Simulation summary

Ba3Ru2O7 (I4/mmm); PBEsol (remark: doubtful); isotropic shear modulus μ (Hill approximation): 49.32 GPa; Young's modulus (Voigt–Reuss–Hill average): 130.1 GPa; elastic tensor component C11: 165.3 GPa; elastic tensor component C12: 61.26 GPa; elastic tensor component C13: 118.1 GPa; elastic tensor component C33: 208.2 GPa
ZrIrGe (Pnma); SevenNet-0 (machine-learned potential); isotropic shear modulus μ (Hill approximation): 35.25 GPa; Young's modulus (Voigt–Reuss–Hill average): 99.02 GPa; Poisson's ratio (Voigt–Reuss–Hill average): 0.405; isotropic aggregate VP: 4.371 km/s; speed of sound (shear waves, polycrystal): 1.750 km/s; elastic Debye temperature θD: 229.0 K; vs measured: Debye temperature = 374 K (polycrystal, calorimetric, T^3 term of low-temperature specific heat)
Pd6CuGa5 (#10); PET-MAD-S 1.6 (machine-learned potential) (remark: doubtful: it relaxed to a cell whose proportions differ from the given one's by over 8%); isotropic shear modulus μ (Hill approximation): 42.68 GPa; Young's modulus (Voigt–Reuss–Hill average): 115.5 GPa; Poisson's ratio (Voigt–Reuss–Hill average): 0.353; isotropic aggregate VP: 4.285 km/s; speed of sound (shear waves, polycrystal): 2.045 km/s; elastic Debye temperature θD: 282.4 K
Sr2La3ScSn2O12 (#146); MACE-MPA-0 (machine-learned potential); isotropic shear modulus μ (Hill approximation): 52.99 GPa; Young's modulus (Voigt–Reuss–Hill average): 137.4 GPa; elastic tensor component C11: 217.8 GPa; elastic tensor component C12: 106.6 GPa; elastic tensor component C13: 69.77 GPa; elastic tensor component C33: 134.1 GPa
Ag3Zn3Al (#176); PET-OMat-S (machine-learned potential); isotropic shear modulus μ (Hill approximation): 21.05 GPa; Young's modulus (Voigt–Reuss–Hill average): 58.30 GPa; elastic tensor component C11: 107.8 GPa; elastic tensor component C12: 71.18 GPa; elastic tensor component C13: 74.73 GPa; elastic tensor component C33: 103.5 GPa
CsRbMgI4 (#107); PBEsol; isotropic shear modulus μ (Hill approximation): 5.25 GPa; Young's modulus (Voigt–Reuss–Hill average): 13.95 GPa; maximum phonon frequency at Γ (simulation cell): 190.8 1/cm; excess enthalpy over a mechanical mixture of I4/mmm Cs2MgI4 and I4/mmm Rb2MgI4: 0.831 meV atom⁻¹; isotropic aggregate VP: 2.244 km/s
NaAgTeI6 (R3); r2SCAN+D3(BJ); isotropic shear modulus μ (Hill approximation): 7.18 GPa; Young's modulus (Voigt–Reuss–Hill average): 18.41 GPa; excess enthalpy over a mechanical mixture of R-3 Ag2TeI6 and R-3 Na2TeI6: 2.579 meV atom⁻¹; Poisson's ratio (Voigt–Reuss–Hill average): 0.282
TiRuPtSn (Imm2); MACE-MPA-0 (machine-learned potential); isotropic shear modulus μ (Hill approximation): 67.83 GPa; Young's modulus (Voigt–Reuss–Hill average): 182.5 GPa; elastic tensor component C11: 264.4 GPa; elastic tensor component C12: 177.7 GPa; elastic tensor component C13: 147.8 GPa; elastic tensor component C33: 298.2 GPa
ZrNi3Ge2 (#194); MACE-MPA-0 (machine-learned potential); isotropic shear modulus μ (Hill approximation): 61.53 GPa; Young's modulus (Voigt–Reuss–Hill average): 164.2 GPa; elastic tensor component C11: 290.2 GPa; elastic tensor component C12: 149.1 GPa; elastic tensor component C13: 119.3 GPa; elastic tensor component C33: 183.6 GPa
HfZrSn2S8 (#119); PET-MAD-S 1.6 (machine-learned potential) (remark: doubtful: the cell is unstable against strain in DFT); isotropic shear modulus μ (Hill approximation): 19.11 GPa; Young's modulus (Voigt–Reuss–Hill average): 53.27 GPa; elastic tensor component C11: 129.6 GPa; elastic tensor component C12: 39.09 GPa; elastic tensor component C13: 58.27 GPa; elastic tensor component C33: 212.2 GPa
SrPd2In (#166); SevenNet-0 (machine-learned potential); isotropic shear modulus μ (Hill approximation): 22.54 GPa; Young's modulus (Voigt–Reuss–Hill average): 59.99 GPa; elastic tensor component C11: 114.8 GPa; elastic tensor component C12: 55.47 GPa; elastic tensor component C13: 36.15 GPa; elastic tensor component C33: 70.37 GPa
Y2Au2Zn3 (C2/m); PET-MAD-S 1.6 (machine-learned potential); isotropic shear modulus μ (Hill approximation): 31.32 GPa; Young's modulus (Voigt–Reuss–Hill average): 83.94 GPa; Poisson's ratio (Voigt–Reuss–Hill average): 0.340; isotropic aggregate VP: 3.729 km/s; speed of sound (shear waves, polycrystal): 1.835 km/s; elastic Debye temperature θD: 227.6 K
Cu7AuIn (#44); PET-MAD-S 1.6 (machine-learned potential); isotropic shear modulus μ (Hill approximation): 46.06 GPa; Young's modulus (Voigt–Reuss–Hill average): 122.7 GPa; maximum phonon frequency at Γ (simulation cell): 209.0 1/cm; excess enthalpy over a mechanical mixture of C2/m Au8In and C2/m Cu8In: -9.155 meV atom⁻¹; Poisson's ratio (Voigt–Reuss–Hill average): 0.332; isotropic aggregate VP: 4.172 km/s
RuNiCu (#44); MACE-MPA-0 (machine-learned potential); isotropic shear modulus μ (Hill approximation): 76.54 GPa; Young's modulus (Voigt–Reuss–Hill average): 204.2 GPa; Poisson's ratio (Voigt–Reuss–Hill average): 0.334; isotropic aggregate VP: 5.536 km/s; speed of sound (shear waves, polycrystal): 2.765 km/s; elastic Debye temperature θD: 399.6 K
Cd2HgZn5S8 (#8); PBEsol; isotropic shear modulus μ (Hill approximation): 25.57 GPa; Young's modulus (Voigt–Reuss–Hill average): 68.41 GPa; Poisson's ratio (Voigt–Reuss–Hill average): 0.338
HfTiVTa2C5 (#6); MACE-MPA-0 (machine-learned potential); isotropic shear modulus μ (Hill approximation): 203.1 GPa; Young's modulus (Voigt–Reuss–Hill average): 498.1 GPa; maximum phonon frequency at Γ (simulation cell): 734.7 1/cm; excess enthalpy over a mechanical mixture of R3m Ti2VTa2C5 and R3m Hf2VTa2C5: 12.26 meV atom⁻¹; Poisson's ratio (Voigt–Reuss–Hill average): 0.226; isotropic aggregate VP: 7.320 km/s
SrThCl6 (R-3); PET-OMat-S+D3(BJ) (machine-learned potential); isotropic shear modulus μ (Hill approximation): 7.13 GPa; Young's modulus (Voigt–Reuss–Hill average): 18.74 GPa; elastic tensor component C11: 25.84 GPa; elastic tensor component C12: 10.98 GPa; elastic tensor component C13: 13.23 GPa; elastic tensor component C33: 23.92 GPa
As (P21/c); rVV10; isotropic shear modulus μ (Hill approximation): 13.60 GPa; Young's modulus (Voigt–Reuss–Hill average): 35.58 GPa; Poisson's ratio (Voigt–Reuss–Hill average): 0.308; vs measured: As (R-3m): Young's modulus = 75.8 GPa
TaIrCu2Ni2 (Imm2); SevenNet-l3i5 (machine-learned potential); isotropic shear modulus μ (Hill approximation): 45.09 GPa; Young's modulus (Voigt–Reuss–Hill average): 125.2 GPa; maximum phonon frequency at Γ (simulation cell): 396.8 1/cm; excess enthalpy over a mechanical mixture of F-43m TaIrCu4 and F-43m TaIrNi4: -7.096 meV atom⁻¹; Poisson's ratio (Voigt–Reuss–Hill average): 0.388; isotropic aggregate VP: 4.257 km/s
Fe5Co3Pd2 (#123); PET-OMat-S (machine-learned potential); isotropic shear modulus μ (Hill approximation): 70.55 GPa; Young's modulus (Voigt–Reuss–Hill average): 185.7 GPa; elastic tensor component C11: 233.8 GPa; elastic tensor component C12: 114.3 GPa; elastic tensor component C13: 147.5 GPa; elastic tensor component C33: 229.6 GPa
ZrTi2N3 (#12); MACE-MPA-0 (machine-learned potential); isotropic shear modulus μ (Hill approximation): 124.3 GPa; Young's modulus (Voigt–Reuss–Hill average): 317.3 GPa; maximum phonon frequency at Γ (simulation cell): 544.9 1/cm; Poisson's ratio (Voigt–Reuss–Hill average): 0.277; isotropic aggregate VP: 8.199 km/s; speed of sound (shear waves, polycrystal): 4.555 km/s
Ni2Ru2Co4Si3Ge (#6); PET-OMat-S (machine-learned potential); isotropic shear modulus μ (Hill approximation): 82.48 GPa; Young's modulus (Voigt–Reuss–Hill average): 218.2 GPa; maximum phonon frequency at Γ (simulation cell): 419.3 1/cm; excess enthalpy over a mechanical mixture of Pm Ru4Co4Si3Ge and Pm Ni4Co4Si3Ge: 0.495 meV atom⁻¹; Poisson's ratio (Voigt–Reuss–Hill average): 0.323; isotropic aggregate VP: 6.119 km/s
W5Mo3 (R32); PBEsol; isotropic shear modulus μ (Hill approximation): 129.1 GPa; Young's modulus (Voigt–Reuss–Hill average): 338.8 GPa; elastic tensor component C11: 463.6 GPa; elastic tensor component C12: 199.9 GPa; elastic tensor component C13: 239.6 GPa; elastic tensor component C33: 422.3 GPa
PbSn3Te2Se2 (Cmmm); PBEsol; isotropic shear modulus μ (Hill approximation): 29.74 GPa; Young's modulus (Voigt–Reuss–Hill average): 74.47 GPa; maximum phonon frequency at Γ (simulation cell): 135.2 1/cm; Poisson's ratio (Voigt–Reuss–Hill average): 0.252; isotropic aggregate VP: 3.610 km/s; speed of sound (shear waves, polycrystal): 2.079 km/s
LiLaAg2P2 (P-3m1); PBEsol; isotropic shear modulus μ (Hill approximation): 37.65 GPa; Young's modulus (Voigt–Reuss–Hill average): 98.87 GPa; elastic tensor component C11: 185.3 GPa; elastic tensor component C12: 60.06 GPa; elastic tensor component C13: 43.92 GPa; elastic tensor component C33: 138.2 GPa
Ra2TeH2 (#139); PET-MAD-S 1.6 (machine-learned potential); isotropic shear modulus μ (Hill approximation): 11.64 GPa; Young's modulus (Voigt–Reuss–Hill average): 30.85 GPa; elastic tensor component C11: 54.62 GPa; elastic tensor component C12: 12.41 GPa; elastic tensor component C13: 20.57 GPa; elastic tensor component C33: 48.98 GPa
BaCuSbSe3 (#11); PBEsol; isotropic shear modulus μ (Hill approximation): 24.47 GPa; Young's modulus (Voigt–Reuss–Hill average): 61.91 GPa; Poisson's ratio (Voigt–Reuss–Hill average): 0.265; isotropic aggregate VP: 3.608 km/s; speed of sound (shear waves, polycrystal): 2.041 km/s
Mo3S2Se4 (#8); MACE-MPA-0+D3(BJ) (machine-learned potential); isotropic shear modulus μ (Hill approximation): 41.53 GPa; Young's modulus (Voigt–Reuss–Hill average): 104.9 GPa; Poisson's ratio (Voigt–Reuss–Hill average): 0.263
Ca3ZnN (Pm-3m); PET-MAD-S 1.6 (machine-learned potential); isotropic shear modulus μ (Hill approximation): 28.47 GPa; Young's modulus (Voigt–Reuss–Hill average): 70.87 GPa; elastic tensor component C11: 90.65 GPa; elastic tensor component C12: 24.04 GPa; elastic tensor component C44: 25.64 GPa; Poisson's ratio (Voigt–Reuss–Hill average): 0.244
IrCo4 (#139); PET-OMat-S (machine-learned potential); isotropic shear modulus μ (Hill approximation): 106.9 GPa; Young's modulus (Voigt–Reuss–Hill average): 267.8 GPa; elastic tensor component C11: 349.7 GPa; elastic tensor component C12: 63.95 GPa; elastic tensor component C13: 142.7 GPa; elastic tensor component C33: 231.8 GPa
LaY3Ni14 (R3m); MACE-MPA-0 (machine-learned potential); isotropic shear modulus μ (Hill approximation): 54.52 GPa; Young's modulus (Voigt–Reuss–Hill average): 143.0 GPa; maximum phonon frequency at Γ (simulation cell): 290.3 1/cm; excess enthalpy over a mechanical mixture of R-3m Y2Ni7 and R-3m La2Ni7: 8.278 meV atom⁻¹; Poisson's ratio (Voigt–Reuss–Hill average): 0.312; isotropic aggregate VP: 5.045 km/s
Pd7Au3 (#12); EAM (force field); isotropic shear modulus μ (Hill approximation): 40.27 GPa; Young's modulus (Voigt–Reuss–Hill average): 112.5 GPa; Poisson's ratio (Voigt–Reuss–Hill average): 0.396; isotropic aggregate VP: 4.031 km/s; speed of sound (shear waves, polycrystal): 1.671 km/s; elastic Debye temperature θD: 226.4 K